Calculated properties

SrRu2O6 [P-31m, No. 162] / PBEsol+U / volume per atom: 13 Å³ per atom
Cd4SSe2Te [I-42m, No. 121] / PET-OMAD-S (machine-learned potential) / volume per atom: 29 Å³ per atom
MoNiB2 [P21/m, No. 11] / r2SCAN+rVV10 / volume per atom: 9 Å³ per atom
HfVO4 [Pmc21, No. 26] / r²SCAN / volume per atom: 18 Å³ per atom
Ta2NbCo9 [R-3m, No. 166] / r²SCAN / volume per atom: 12 Å³ per atom
FeCo3Ni12 [Amm2] / GGA-PBEsol / volume per atom: 10 Å³ per atom
Os3Pd4 [C2/m, No. 12] / GGA-PBEsol / volume per atom: 14 Å³ per atom
InGaP2 [Cmmm] / r²SCAN / volume per atom: 24 Å³ per atom
Zr4MoGe3 [I4/mcm, No. 140] / GGA-PBEsol / volume per atom: 18 Å³ per atom
Fe3Co2Pt [P-3m1, No. 164] / SevenNet-l3i5 (machine-learned potential) / volume per atom: 12 Å³ per atom
Hf2TaMoGe2 [Pmc21, No. 26] / MACE-MPA-0 (machine-learned potential) / volume per atom: 18 Å³ per atom
Co2PdCuO [P4/mmm, No. 123] / SevenNet-0 (machine-learned potential) / volume per atom: 12 Å³ per atom
EuMg2Si2 [Fmmm, No. 69] / PET-OMat-S (machine-learned potential) / volume per atom: 22 Å³ per atom
Y8Au4MgInGa2 [P2/m, No. 10] / PET-MAD-S 1.6 (machine-learned potential) / volume per atom: 24 Å³ per atom
Mg6ZnIn2 [P-62m] / GGA-PBEsol / volume per atom: 21 Å³ per atom
NiRhAl4 [P4/mmm] / mBEEF / volume per atom: 16 Å³ per atom
UAsS [I4/mmm, No. 139] / CHGNet 0.3.0 (machine-learned potential) / volume per atom: 20 Å³ per atom [lab value: UAsS (P4/nmm): volume = 20.41 Å³/atom (diffraction)]
Li3AgLu4Te8 [P-3m1, No. 164] / HSE / volume per atom: 28 Å³ per atom
WHf2S6 [P-31m] / OFR2 / volume per atom: 20 Å³ per atom
IrFe6Ru2 [Immm, No. 71] / PET-OMat-S (machine-learned potential) / volume per atom: 12 Å³ per atom
HfGeSe [P4/nmm, No. 129] / GGA-PBEsol / volume per atom: 18 Å³ per atom [lab value: volume = 18.61 Å³/atom (diffraction)]
BaPbCa2Te4 [P4/mmm, No. 123] / HSE / volume per atom: 36 Å³ per atom
Rb2SrZn2S4 [C2/m] / MACE-MPA-0 (machine-learned potential) / volume per atom: 28 Å³ per atom
Zr6MnPb2 [P-62m, No. 189] / GGA-PBEsol / volume per atom: 21 Å³ per atom
LaAl2Si2 [Fmmm, No. 69] / mBEEF / volume per atom: 19 Å³ per atom
TiZn2Al5 [P-1, No. 2] / r²SCAN / volume per atom: 16 Å³ per atom
Zr3Rh2PdAl3 [P-62m, No. 189] / MACE-MPA-0 (machine-learned potential) / volume per atom: 17 Å³ per atom
Y4Ru4Ga [C2/m, No. 12] / MACE-MPA-0 (machine-learned potential) / volume per atom: 21 Å³ per atom
Cs2P3 [Fmmm, No. 69] / PET-OMat-S (machine-learned potential) / volume per atom: 38 Å³ per atom [lab value: volume = 35.29 Å³/atom (diffraction)]
Ba3Sr3Ir3AlGa2 [Cm, No. 8] / HSE / volume per atom: 35 Å³ per atom
La2ZnSi [P21/m, No. 11] / r²SCAN / volume per atom: 27 Å³ per atom
Ti2TaCrN3 [C2/m, No. 12] / r²SCAN / volume per atom: 11 Å³ per atom